Computed values

Formula & Space group & Functional & Result & measured \\
\hline
PbHfO3 & Pbam & GGA-PBEsol & lattice constant a 5.839 Å; lattice constant b 11.70 Å; lattice constant c 8.151 Å & a = 5.84, b = 11.7, c = 8.19 Å (single crystal, 295 K, single-crystal X-ray diffraction, on the paper's own axes) \\
orthorhombic AsGa2In2P3 & Amm2 & PBE0@PBE & computed band gap 2.09 eV & - \\